First-principles data

chalcopyrite AgGaTe2 by PBEsol => B0 49 GPa [expt.: bulk modulus = 41.21 GPa (powder)]
δ′-NbN (P63/mmc) by PBEsol => B0 342 GPa [expt.: NbN (hexagonal epsilon, P63/mmc): bulk modulus = 373 GPa (ceramic, 300 K, ultrasonic measurements)]
monoclinic B4PN3 (Cm, no. 8) by GFN1-xTB (tight binding) => B0 287 GPa
tetragonal PtAg (P4/mmm, no. 123) by PBE => B0 159 GPa
HfAg2In (Fm-3m) by PET-OMAD-S (machine-learned potential) => B0 113 GPa
cubic In4As3N (P-43m, no. 215) by PET-OMAD-S (machine-learned potential) => B0 67 GPa
CaCP2 (R-3m) by SevenNet-l3i5 (machine-learned potential) (remark: doubtful: it relaxed to a cell whose proportions differ from the given one's by over 8%) => B0 41 GPa
trigonal ZnSiN2 (P3m1, no. 156) by PET-OMAD-S+D3(BJ) (machine-learned potential) => B0 191 GPa
Au, pressurized to 12 GPa by PBEsol => B0 241 GPa [expt.: Au (Fm-3m) at ambient pressure: bulk modulus = 171 GPa (isothermal)]
half-Heusler MgAuSn by PET-OMAD-S (machine-learned potential) => B0 72 GPa
Li4Zn4As3P (P-43m) by PBEsol => B0 63 GPa
alpha-Mg3Bi2 by PBEsol => B0 40 GPa [expt.: bulk modulus = 37 GPa (trigonal CaAl2Si2-type, 300 K, equation of state fit to powder XRD)]
cubic LuIn3 (Pm-3m, no. 221) by PBEsol => B0 63 GPa
Ir by PET-OMAD-S (machine-learned potential) => B0 386 GPa [expt.: bulk modulus = 371 GPa (polycrystal, 298 K)]
antifluorite Li2S (Fm-3m), +1.2% biaxial strain in the (111) plane by PBEsol => B0 39 GPa [expt.: unstrained Li2S (Fm-3m): bulk modulus = 41 GPa]
tetragonal MgHgS2 (P-4m2, no. 115), -2% [001] uniaxial strain by PBEsol => B0 59 GPa